crystal & symmetry & case & method & remark & result & measured \\
\hline
Si(111) surface strained by −0.5% with CN groups, F atoms and P atoms each occupying one third of the sites & - & - & VASP (PBE) & - & E$_{grafting}$ -0.333 eV per site; ionization energy 7.36 eV; vacuum level relative to the conduction band minimum 6.84 eV & - \\
LiBiO$_2$ & Ibam & - & r2SCAN+D4 & - & formation enthalpy -1.63 eV/atom & - \\
BaPbTe$_2$ & R$\bar{3}$m & (10$\bar{1}$7) slab & r2SCAN+rVV10 & - & γ$_{surf}$ 0.40 J/m² & - \\
TiAuAl & P6$_3$/mmc & - & r2SCAN meta-GGA & - & mean atomic volume 16.4 Å3/atom & - \\
CaSeO4 & I41/a & - & r2SCAN+rVV10 & - & computed minimum vertical gap between the valence and conduction bands 4.51 eV & - \\
AlN–50% GaN solid solution with 10^19 cm⁻³ Mg doping, grown at 1400 °C (anion share 1) & - & - & VASP (PBEsol) & - & acceptor transition level relative to the VBM 0.235 eV & - \\
CsPaO$_3$ & P6$_3$/mmc & - & r2SCAN+rVV10 & - & computed band gap 3.39 eV & - \\
Pr$_2$Sm$_2$O$_4$Se$_3$ & Amm2 & - & HSE06 hybrid DFT & - & ρ$_{calc}$ 6.72 g/cc; energy relative to the most stable decomposition products 7 meV/atom & - \\
epsilon-TiH2 & I4/mmm & (101) surface & r2SCAN+rVV10 & - & γ$_{surf}$ 1.59 J/m² & - \\
(2/3 SH + 1/3 SiH$_3$)/Si(111) & - & - & VASP (PBE) & - & E$_{grafting}$ -0.147 eV per site & - \\
Sr$_2$Pt$_2$H & P$\bar{6}$m2 & - & r2SCAN meta-GGA & - & formation enthalpy -0.81 eV/atom & - \\
CeTi2Si & Cmcm & - & r2SCAN meta-GGA & - & formation enthalpy -0.44 eV/atom & - \\
LaIrSb & Pnma & - & r2SCAN meta-GGA & - & formation enthalpy -0.99 eV/atom & - \\
MoS2: monolayer MoS2 with 2 O and 1 H added, and 1 Mo removed, structure 8022d4 & - & - & our DFT code (PBEsol) & - & net change in energy since the start 0.13 eV & - \\
SnP$_2$S$_6$ & R3 & - & HSE06 hybrid DFT & - & computed minimum vertical gap between the valence and conduction bands 2.22 eV & - \\
Tl2CuGaO3 & Cm & - & HSE06+D3 & - & computed minimum vertical gap between the valence and conduction bands 2.51 eV; ρ$_{calc}$ 8.41 g/cc; energy relative to the most stable decomposition products 90 meV/atom & - \\
LuIrB$_4$ & Cmmm & - & r2SCAN meta-GGA & - & formation enthalpy -0.65 eV/atom & - \\
TlLuS2 & R-3m & - & r2SCAN+rVV10 & - & mean atomic volume 24.6 Å3/atom & - \\
CsPd$_2$TlGe$_2$ & P4mm & (001) slab & r2SCAN+rVV10 & - & γ$_{surf}$ 0.44 J/m² & - \\
Cs2YbCl4 & I4/mmm & (112) surface & r2SCAN+rVV10 & may be polar & γ$_{surf}$ 0.51 J/m² & - \\
calcite-type lutetium orthoborate & - & - & r2SCAN meta-GGA & - & formation enthalpy -3.31 eV/atom & - \\
RbAcS$_2$ & R$\bar{3}$m & - & r2SCAN meta-GGA & - & mean atomic volume 33.1 Å3/atom & - \\
yuanjiangite (AuSn) & - & - & DFT (PBE) & - & formation enthalpy -0.18 eV/atom & formation enthalpy -30.5 kJ/mol, or -0.158 eV per atom (at 273 K, by metal solution calorimetry) \\
H in Al–2500 ppm Sc at 150 °C & - & - & PBE with harmonic solubility and trapping & - & log10 of the apparent solubility constant in mol/(m³ Pa^(1/2)) -7.97 & - \\
Tb$_2$CrN$_2$S$_2$ & I4/mmm & - & r2SCAN meta-GGA & - & ρ$_{calc}$ 7.21 g/cc; energy relative to the most stable decomposition products 50 meV/atom; electronic density of states at the Fermi level N(E$_F$) 0.13 per eV per atom & - \\
NbRh$_3$ & P6$_3$/mmc & - & DFT (PBE) & - & ρ$_{calc}$ 11.31 g/cc; energy relative to the most stable decomposition products 13 meV/atom; cohesive energy 6.57 eV/atom; electronic density of states at the Fermi level N(E$_F$) 0.66 per eV per atom & - \\
cubic BN:Be (N_Be = 10^18.7 cm⁻³, T$_{growth}$ = 1700 °C, anion share = 1) & - & - & our DFT code (r2SCAN) & in holes, at the solubility limit & base-10 logarithm of the doping limit per cm³ 19.56 & - \\
ZrTa4B10 & P6/mmm & - & r2SCAN meta-GGA & - & formation enthalpy -0.76 eV/atom & - \\
CsPt3Ag2 & P6/mmm & - & DFT (PBE) & - & ρ$_{calc}$ 12.25 g/cc; cohesive energy 3.66 eV/atom; electronic density of states at the Fermi level N(E$_F$) 0.60 per eV per atom & - \\
spinel sodium wolframate & - & - & r2SCAN meta-GGA & - & ρ$_{calc}$ 5.20 g/cc; energy relative to the most stable decomposition products -78 meV/atom; cohesive energy 5.41 eV/atom & - \\
Te–Al in 4 µm of silicon, doped to 5e14 cm⁻³ & - & - & PBE plus HSE06's difference at one k-point, with HSE06 band edges & - & E − E$_{VBM}$ of the first defect level 0.984 eV; depth of the last defect level below the CBM 0.171 eV & - \\
Ba2SrPd2 & R-3 & (0001) surface & r2SCAN meta-GGA & - & γ$_{surf}$ 0.49 J/m² & - \\